First-principles data

* CuAl2-type FeSn$_2$: GGA-PBE highest magnetic moment on any atom 1.93 μB, magnetization 0.00 T, magnitude of the spin polarisation P at the Fermi energy 0.0 %, FM stabilisation energy against the most favourable competing order -41 meV per magnetic atom; vs observed: ordered moment = 1.6 μB (tetragonal, for Fe, neutron diffraction)
* AlMnNi$_2$ [Fm$\bar{3}$m, cubic]: GGA-PBE highest magnetic moment on any atom 3.28 μB, magnetization 0.99 T, magnitude of the spin polarisation P at the Fermi energy 31 %, FM stabilisation energy against the most favourable competing order 70 meV per magnetic atom
* L21 AlCo$_2$Fe: r²SCAN highest magnetic moment on any atom 2.93 μB, magnetization 1.29 T, magnitude of the spin polarisation P at the Fermi energy 64 %; vs observed: saturation magnetisation = 1.23 T (bulk); CoFe0.5Al0.5 (Pm-3m): ordered moment = 2.68 μB (film, 10 nm, for Fe, 300 K, XMCD sum rules)
* CrO$_3$V [P2$_1$/m, monoclinic]: r²SCAN+U highest magnetic moment on any atom 2.37 μB, magnetization 0.00 T, FM stabilisation energy against the most favourable competing order -124 meV per magnetic atom